First-principles data

compound; symmetry; system; lab value; functional; elastic Debye temperature [K]
niobium monocarbide; Immm; using the NbB cell parameters; unstrained NbC (NaCl type, Fm-3m): Debye temperature 761 K (calorimetric); DFT (r2SCAN); 764.0
Ca2AgBiS4; P2/m; using the Ca2AgBiSe4 cell parameters; -; DFT (r2SCAN); 223.0
Al3Sb2Se; Immm; -; -; DFT (PBEsol); 330.4
GdO2; C2/m; -; -; DFT (r2SCAN); 384.5
PdO2F; C2221; -; -; DFT (PBEsol); 330.8
Ba2BiBr; R-3m; -; -; DFT (r2SCAN); 142.8
Y4CoCuPd; P2/m; -; -; DFT (PBEsol); 246.1
C4H4I2HgN2; C2/c; -; -; HSE06+D3(BJ); 130.1
Li7Cu; Fmmm; -; -; DFT (r2SCAN); 263.6
SrAu2; P6/mmm; on the lattice of BaAu2; -; DFT (PBEsol); 128.5
Zr3Bi2Sn; Cmcm; -; -; DFT (PBEsol); 247.2
RuGa2; P4/mmm; -; RuGa2 (orthorhombic TiSi2 type, Fddd): Debye temperature 450 K (ceramic, from elastic constants, ultrasonic pulse echo); DFT (PBEsol); 312.2
TaCoNiAl5; Pmm2; -; -; DFT (PBEsol); 491.9
CaAgAs; P-6m2; -; CaAgAs (P-62m): Debye temperature 278 K (single crystal, calorimetric, low-temperature Cp/T fit with T^3 and T^5 terms); DFT (PBEsol); 257.0
ordered Ga0.75Al0.25P0.25As0.75; P3m1; -; -; DFT (r2SCAN); 379.1
ordered In0.75Al0.25P0.5Sb0.5; Amm2; -; -; DFT (PBEsol); 250.7
BaLa2Ir; R-3m; using the BaLa2Co cell parameters; -; DFT (PBEsol); 121.5
Ga5AlN6; Pmm2; -; -; PET-OMat-S (machine-learned potential); 651.0
ordered Sr5N2Se0.5S1.5; P1; -; -; hybrid DFT (HSE06); 284.3
Nb3AlN; Cmcm; -; -; DFT (r2SCAN); 491.2
PdPt5B2; Immm; using the PdNi5B2 cell parameters; -; DFT (r2SCAN); 391.1
FePt6Ni; P4/mmm; -; -; MACE-MPA-0 (machine-learned potential); 299.3
PtCoAl; P-62m; -; -; EAM (force field); 160.1
Li2ZnSiTe4; I-4; -; -; DFT (PBEsol); 177.5